stannite SnZnAg2S4, (100) in-plane biaxial strain of +2.4% / DFT (PBEsol) / cell volume per atom: 22.5 Å³/atom
rhombohedral AlIn3P2Sb2 [R3m], uniaxially strained by +0.5% along [11-20] / DFT (PBEsol) / energy difference ΔE with respect to the unstrained lattice: 0.066 meV atom⁻¹ / uniaxial tensile stress (negative in compression): 0.230 GPa
rhombohedral Sn2NaAs2 [R-3m], uniaxially strained by +1.2% along [1-100] / DFT (PBEsol) / near-Fermi-level density of states (DOS, window half-width ≈ 0.2 eV): 0.309 states/eV per atom / energy difference ΔE with respect to the unstrained lattice: 0.602 meV atom⁻¹ / uniaxial tensile stress (negative in compression): 0.614 GPa
orthorhombic ScB3Sb4 [Imm2], at a pressure of 3 GPa / vdW-DF-cx / calculated energy gap: 0.00 eV
tetragonal Hf2CaSrO6 [P4/mmm] / PBE+U (remark: doubtful) / harmonic mean of the directional hole effective masses: 1.276 mₑ
trigonal VWHfC3 [P-3m1] / MACE-MPA-0 (machine-learned potential) / cell volume per atom: 10.6 Å³/atom
triclinic VTaCdO6 [P-1], P-1 ordering, 67% unlike pairs / r2SCAN meta-GGA (remark: doubtful: it includes the strain energy of another functional's geometry) / E_f: -2.51 eV/atom
cubic SnAg2Cd [Fm-3m] / DFT (PBEsol) / cell volume per atom: 19.7 Å³/atom
B2NP [P3m1] / HSE06 hybrid DFT / calculated energy gap: 1.32 eV
rutile TiO2 [P42/mnm] / DFT-LDA (remark: without LO-TO splitting) / highest optical phonon frequency at Γ: 816 cm-1 [expt.: highest zone-centre phonon 826 cm⁻¹ (rutile, B2g, highest Raman-active mode)]
collapsed tetragonal Fe2CaAs2, -2.4% biaxial (110) strain at constant perpendicular cell length / DFT (PBEsol) / lowest zone-center optical phonon frequency (negative if imaginary): 162.4 cm-1
monoclinic CrMo3CN3 [Pm], at a pressure of 3 GPa / SCAN / near-Fermi-level density of states (DOS, window half-width ≈ 0.2 eV): 0.518 states/eV per atom
triclinic Mg4Se3S5 [P1] / r2SCAN meta-GGA / D_calc: 3.099 g cm⁻³ / average nearest-neighbor distance ⟨d_NN⟩: 2.329 Å / cell parameter a: 4.021 Å / unit cell dimension b: 7.003 Å / c lattice constant: 9.695 Å / average nearest-neighbor distance at the 8-coordinate Mg site: 2.977 Å
rhombohedral Pb2CGe [R3m] / optB86b-vdW / cell volume per atom: 25.9 Å³/atom
hexagonal WSeTe [P63mc], [11-20] axis strained by +2%, remaining dimensions unchanged / DFT-LDA (remark: doubtful) / electron band mass: 0.45 mₑ
trigonal HgCdSe2 [P3m1], (11-20) in-plane biaxial strain of -3% / PET-MAD-S 1.6 (machine-learned potential) (remark: without LO-TO splitting) / highest optical phonon frequency at Γ: 187 cm-1
monoclinic TiCe3O8 [C2/m] / MACE-MPA-0+D3(BJ) (machine-learned potential) / lowest zone-center optical phonon frequency (negative if imaginary): -214.7 cm-1
triclinic W2Li2O7 [P-1], (001) in-plane biaxial strain of -1% / optB88-vdW / cell volume per atom: 12.3 Å³/atom [expt.: unstrained W2Li2O7 (P-1): volume 12.26 Å³/atom (diffraction)]
D03-ordered AlFe3 / DFT (PBEsol) / near-Fermi-level density of states (DOS, window half-width ≈ 0.2 eV): 0.863 states/eV per atom / Fermi-surface average of v_F: 2.497 10⁵ m/s / spin polarisation of the electronic states near the Fermi level: -36.69 % / highest spin moment of any atom: 2.335 μ_B [expt.: ordered moment 2.14 μB (D03, for Fe, the other Fe site, not Fe1)]
Sr3PCl3 [Pm-3m] / DFT (PBEsol) / E_f: -2.07 eV/atom
monoclinic Ta2HfMgO8 [C2], uniaxially strained by +0.5% along [001] / SevenNet-l3i5 (machine-learned potential) / cell volume per atom: 11.3 Å³/atom
trigonal NbTiN2 [P3m1] / DFT-LDA / calculated energy gap: 0.00 eV
rhombohedral AlYO3 [R-3c] / HSE06@PBE / calculated E_g^dir: 7.076 eV
orthorhombic Zn2SSe [Pmn21], (010) in-plane biaxial strain of +1.6% / PET-OMAD-S (machine-learned potential) / energy difference ΔE with respect to the unstrained lattice: 4.029 meV atom⁻¹ / mean biaxial stress (tension positive): 1.911 GPa